DFT results

Formula, Symmetry, Case, Theory, Average volume per atom [Å^3/atom], measured
trigonal Cd4S2SeTe, P3m1, -2% [0001] uniaxial strain, DFT-LDA, 27.2, -
C30H16N9, P-1, at 2 GPa, r2SCAN+D3(BJ), 9.8, "C30H16N9 (P-1) at ambient pressure: volume = 11.43 Å³/atom (100 K, diffraction)"
hexagonal CaRh3Sn2, P6/mmm, -, r2SCAN+SOC, 19.7, -
monoclinic Zr3W3C5, Cm, "(001) biaxial strain, ε = +1%", rev-vdW-DF2, 12.7, -
Y3Zn2Ga, P-3m1, +0.8% biaxial strain in the (0001) plane, SevenNet-0 (machine-learned potential), 23.1, -
beta-Cr2N, -, -, rMS-RPBEl, 9.6, volume = 9.97 Å³/atom (diffraction)
monoclinic SrZn2Sn2, P2_1/m, -, PET-OMat-S (machine-learned potential), 25.0, -
monoclinic Zr2TiPd2Ni2As4, Pm, -, PET-OMat-S+D3(BJ) (machine-learned potential), 16.2, -
monoclinic La4GeAsTe2, P2/m, "(010) biaxial strain, ε = -0.5%", GGA-PBEsol, 30.7, -
cubic Na2O, Fd-3m, "(111) biaxial strain, ε = -1%", HSE, 40.4, unstrained Na2O (Fm-3m): volume = 14.25 Å³/atom (diffraction)
trigonal Na2MnF6, P-31m, "AFM, alternating (11-20) planes", r2SCANh, 12.2, -
BiTlF6, Fm-3m, +2.4% uniaxial strain along [001], HSE, 21.9, -
rhombohedral V4TiC5, R-3m, "(0001) biaxial strain, ε = -1%", HSE, 8.8, -
LaCuAuGa2, I-4m2, -, r²SCAN, 19.7, -
tetragonal IrAl8, I4/mmm, -, WC, 15.4, -
nevskite (BiSe), -, +0.75% [1-100] uniaxial strain, vdW-DF3-opt1, 29.3, unstrained BiSe (Fm-3m): volume = 26.87 Å³/atom (diffraction)